Computed values

optB86b-vdW predicts that Ti4CN3 (#65) has a N(E) within ~0.4 eV of EF of 0.377 states/eV per atom. DFT-HSE06 predicts that the (11-20) surface plane of ordered Cd0.5Hg0.5S0.5Se0.5 (#156) (6.3 Å thin film) has an electron affinity of 3.82 eV. DFT-PBE gives Al3InPAs3 (Pmm2) a mean nearest-neighbour (NN) distance of aluminum for a coordination number of 4 of 2.472 Å. DFT-PBE gives Sr2TiSnO6 (P4/mmm) a volume per atom of 13.1 A^3/atom. DFT (LDA) predicts that a 2D sheet of ordered Hf0.5Zr0.5S2 (#12) (1 layer thick) has an ionization potential (IP) of 6.56 eV. PBE+D3(BJ) gives Sb2Se3 (#62) a lattice parameter a of 11.68 Å, a b-axis lattice constant of 3.988 Å, a lattice parameter c of 11.32 Å, a theoretical density of 6.051 g/cm³, an average distance from each atom to its closest neighbor of 2.691 Å and a mean interlayer spacing ⟨d⟩ of 5.839 Å. Experiment gives Sb2Se3 (Pnma) a = 11.788, b = 3.979, c = 11.635 Å (300 K, powder XRD, on the paper's own axes) and a density of 5.8 g/cm³ (orthorhombic). DFT-PBEsol predicts that MgInAlO4 (#160) has a lattice parameter a of 3.285 Å, a lattice parameter c of 25.17 Å, a theoretical density of 4.873 g/cm³, an average distance from each atom to its closest neighbor of 1.944 Å and a minimum interatomic distance of 1.858 Å. DFT-PBE predicts that a boron substitutional on carbon (site 2 of 5) in SnC (#160) (20% B doping) has a calculated HOMO-LUMO energy gap ΔEHL of 0.000 eV.